Task: estimate the hybrid DFT (HSE06) result for the neutral chlorine vacancy (V(Cl)) in tetragonal BaK₃Se₂Cl (space group P4/mmm) (28-atom cell).
Answer: theoretical widest gap in the density of states around EF 1.027 eV and largest atomic spin magnetic moment 0.007 Bohr magnetons

Task: estimate the hybrid DFT (HSE06) result for trigonal ordered In₀.₂₅Ga₀.₂₅Al₀.₅P (space group P3m1).
Answer: theoretical widest gap in the density of states around EF 1.984 eV and theoretical HOMO-LUMO gap 1.984 eV

Task: estimate the r²SCAN0+D4 result for trigonal ZnCdMgO₃ (space group P3m1).
Answer: theoretical widest gap in the density of states around EF 2.220 eV and theoretical HOMO-LUMO gap 2.220 eV

In experiments on AlGaO3 (alloy, R-3c), the band gap is 6.45 eV (film, XPS energy-loss onset).
Task: estimate the DFT (LDA) result for the neutral aluminum vacancy (V(Al)) in β-AlGaO₃ (30-atom cell).
Answer: theoretical widest gap in the density of states around EF 3.352 eV and theoretical HOMO-LUMO gap 0.000 eV

Task: estimate the PBE+D4 result for substitutional arsenic on the sulfur site (As(S)) (site 4 of 4) in monoclinic AgLiP₂S₆ (space group C2) (16.7% As).
Answer: theoretical widest gap in the density of states around EF 0.533 eV and theoretical HOMO-LUMO gap 0.000 eV

In experiments on undoped ZnGaInO4 (R-3m), the band gap is 3.27 eV (powder, optical gap).
Q: What does HSE06@PBE give for the neutral oxygen vacancy (V(O)) (next to 3 Ga) in rhombohedral ZnGaInO₄ (space group R3m) (28-atom cell)?
A: The theoretical widest gap in the density of states around EF is 1.952 eV and the theoretical HOMO-LUMO gap is 1.952 eV.

Task: estimate the PW91 result for triclinic Pb₃S₂Se (space group P1̄).
Answer: theoretical widest gap in the density of states around EF 0.375 eV and theoretical HOMO-LUMO gap 0.375 eV

Q: What does HSEsol give for N substituting for O (2-fold site) in Sr2HfZrO6 (space group I4/m) (1 in 18)?
A: The theoretical widest gap in the density of states around EF is 3.408 eV, the theoretical HOMO-LUMO gap is 0.000 eV, the total magnetization of the cell is 1 Bohr magnetons and the largest atomic spin magnetic moment is 0.715 Bohr magnetons.

Task: estimate the r²SCAN+D3(BJ) result for substitutional niobium on the molybdenum site (Nb(Mo)) (next to 6 Se) in trigonal ordered MoS₀.₅Se₁.₅ (space group P3m1) (12.5% Nb) (remark: doubtful: the moment doesn't fit the electron count, so bands are partly filled on this k-mesh).
Answer: theoretical widest gap in the density of states around EF 0.384 eV and theoretical HOMO-LUMO gap 0.000 eV

In experiments on undoped Si3N4 (amorphous), the band gap is 5.0 eV (stoichiometric).
Q: What does HSE06@PBE give for substitutional germanium on the silicon site (Ge(Si)) in beta-Si₃N₄ (1 in 12)?
A: The theoretical widest gap in the density of states around EF is 5.602 eV and the theoretical HOMO-LUMO gap is 5.602 eV.

Task: estimate the PBEsol+D3(BJ) result for orthorhombic LaP₃O₉ (space group C222₁).
Answer: theoretical widest gap in the density of states around EF 4.751 eV and theoretical HOMO-LUMO gap 4.751 eV

Q: What does HSE06@PBE give for a neutral Se-on-S antisite in Zn2SSe (space group P3m1) (36-atom cell)?
A: The theoretical widest gap in the density of states around EF is 2.672 eV and the theoretical HOMO-LUMO gap is 2.672 eV.

Q: What does DFT (r2SCAN) give for Mg substituting for Be in Be3P2 (space group Ia-3) (1 in 24)?
A: The theoretical widest gap in the density of states around EF is 1.188 eV and the theoretical HOMO-LUMO gap is 1.188 eV.

As measured, undoped GaS (P63/mmc) has a band gap of 2.5 eV.
Task: estimate the hybrid DFT (HSE06) result for substitutional cadmium on the gallium site (Cd(Ga)) in beta-GaS (space group P6₃/mmc) (under -2.25% of biaxial strain in the (0001) plane, 1 in 16).
Answer: theoretical widest gap in the density of states around EF 1.889 eV, theoretical HOMO-LUMO gap 0.000 eV, total magnetization of the cell 0.986 Bohr magnetons and largest atomic spin magnetic moment 0.123 Bohr magnetons

Task: estimate the HSE06@PBE result for monoclinic NaCs₂AsO₄ (space group P2₁/m).
Answer: theoretical widest gap in the density of states around EF 5.619 eV and theoretical HOMO-LUMO gap 5.619 eV

Experiment gives KBe2BO3F2 (R32) an optical gap of 8.45 eV (UV absorption edge).
Task: estimate the RPBE result for KBBF (KBe2BO3F2) (space group R32).
Answer: theoretical widest gap in the density of states around EF 6.329 eV and theoretical HOMO-LUMO gap 6.329 eV